DFT results

Calculations on the (100) surface of Co<sub>2</sub>Sn<sub>13</sub> [P-1, #2] (treated as non-magnetic) with DFT (r2SCAN) yield a specific surface energy of 0.48 J m⁻².

With DFT (r2SCAN), we obtain for Nb<sub>3</sub>NiSi<sub>3</sub> [C2/m, #12] an atomic volume of 14.5 A^3/atom.

Calculations on the (001) surface of Ta4NbGe3 [I4/mcm] with DFT (r2SCAN) yield an electron work function of 3.85 eV.

With DFT (r2SCAN), we obtain for Mg<sub>2</sub>GeO<sub>4</sub> (magnesium orthogermanate) [I4/mmm, #139] a density of 4.28 g/cm^3, a formation energy with respect to competing phases of 432 meV atom⁻¹ and a crystal binding energy relative to isolated atoms of 4.80 eV/atom. When Mg2GeO4 (orthorhombic, Pnma) is measured, the density is 4.02 g/cm³.

Calculations on Gd<sub>3</sub>Pd<sub>2</sub> [Pbam, #55] with DFT (r2SCAN) yield a density of 9.27 g/cm^3, a formation energy with respect to competing phases of 35 meV atom⁻¹ and a N(E<sub>F</sub>) of 0.71 per eV per atom.

Calculations on the (001) surface of Ag2CdSnTe4 [I-42m] with r²SCAN+rVV10 (remark: may be polar) yield a specific surface energy of 0.77 J m⁻².

With r²SCAN+rVV10, we obtain for KH<sub>2</sub>PO<sub>4</sub> (potassium dihydrogen phosphate) [P-1, #2] a ΔH<sub>f</sub> of -1.99 eV/atom. Experimentally, KH2PO4 (I-42d) has a formation enthalpy of -1568.3 kJ/mol (298 K).

With DFT (r2SCAN), we obtain for Li<sub>3</sub>W<sub>2</sub>N<sub>5</sub> [I4<sub>1</sub>, #80] a calculated band gap of 2.35 eV.

With RPBE, we obtain for the (001) surface of Na<sub>6</sub>GaAs<sub>3</sub> [P2<sub>1</sub>/c, #14] (remark: relaxed again to a volume 11% larger than its try's) an energy of oxygen adsorption with the revised Perdew–Burke–Ernzerhof (RPBE) functional of 0.25 eV, a CO adsorption energy (RPBE) of -0.18 eV and a RPBE adsorption energy of O relative to that of CO of 0.43 eV.

Calculations on the (311) surface of Fe<sub>2</sub>MoAl [Fm-3m, #225] with DFT (r2SCAN) yield an electron work function of 4.06 eV.

With DFT (r2SCAN), we obtain for Ti<sub>2</sub>FeRu<sub>3</sub>Rh<sub>2</sub>B<sub>2</sub> [P2/m, #10] a ΔH<sub>f</sub> of -0.60 eV/atom.

Calculations on BaBi<sub>2</sub>O<sub>6</sub> [P-31m, #162] with r²SCANh yield a calculated E<sub>g</sub>^dir of 2.81 eV, a calculated SOC-corrected band gap of 2.78 eV, a density of 6.95 g/cm^3 and a formation energy with respect to competing phases of -5 meV atom⁻¹. As measured, it has an optical gap of 1.93 eV (diffuse reflectance).

Calculations on the (111) surface of CsCl-type NiGa (treated as non-magnetic) with DFT (LDA) yield a specific surface energy of 1.65 J m⁻².

Calculations on Ho<sub>4</sub>Ni<sub>3</sub>Zn [Pmm2, #25] with DFT (r2SCAN) yield an atomic volume of 20.0 A^3/atom.

Calculations on Sc<sub>5</sub>HfN<sub>5</sub> [C2/m, #12] with r²SCAN+rVV10 yield a shear modulus G of 149 GPa and a Young's modulus of elasticity of 356 GPa.

Calculations on CuIn<sub>7</sub>Ga<sub>8</sub>Al<sub>16</sub>O<sub>48</sub> [C2, #5] with DFT (r2SCAN) yield a compression modulus of 121 GPa.

Calculations on CuAl2-type Ta<sub>2</sub>Ni with r²SCAN+rVV10 yield an atomic volume of 15.3 A^3/atom. As measured, Ta2Ni (I4/mcm) has a volume of 15.55 Å³/atom (diffraction).

Calculations on AgFeV<sub>2</sub>O<sub>7</sub> [P-1, #2] with r²SCAN+U yield a density of 4.42 g/cm^3 and a formation energy with respect to competing phases of -3 meV atom⁻¹.

With DFT (r2SCAN), we obtain for Zr<sub>6</sub>C<sub>2</sub>N [P4<sub>2</sub>/mnm, #136] a magnetic moment per atom of 0.00 Bohr magnetons per atom.

Calculations on interstitial Br in K2SnP2 [Ibam] with the study of a defect in DD-RSH-CAM (with r²SCAN+rVV10's lattice and size correction) yield a donor level below the CBM (DD-RSH-CAM) of 1.30 eV, a defect acceptor level above the VBM (DD-RSH-CAM) of 1.65 eV and a min(E<sub>T</sub> − E<sub>V</sub>, E<sub>C</sub> − E<sub>T</sub>) for the deepest defect level in DD-RSH-CAM of 1.30 eV.

Calculations on half-Heusler ScNiSb with r²SCAN+rVV10 yield a shear modulus G of 76 GPa and a Young's modulus of elasticity of 188 GPa.

Calculations on lithium aluminum diselenide (LiAlSe2) [No. 33] with evGW0 from r²SCAN yield a minimum direct band gap (evGW0) of 5.21 eV. When it is measured, the band gap is 3.6 eV (powder, optical band gap).

With DFT (r2SCAN), we obtain for the (11-23) surface of ZnAl<sub>4</sub>As<sub>4</sub>Se [R3m, #160] (remark: may be polar) a specific surface energy of 0.90 J m⁻².

With DFT (r2SCAN), we obtain for the (10-11) surface of TiNb<sub>3</sub>Sn<sub>2</sub>C<sub>2</sub> [P3m1, #156] a specific surface energy of 1.74 J m⁻².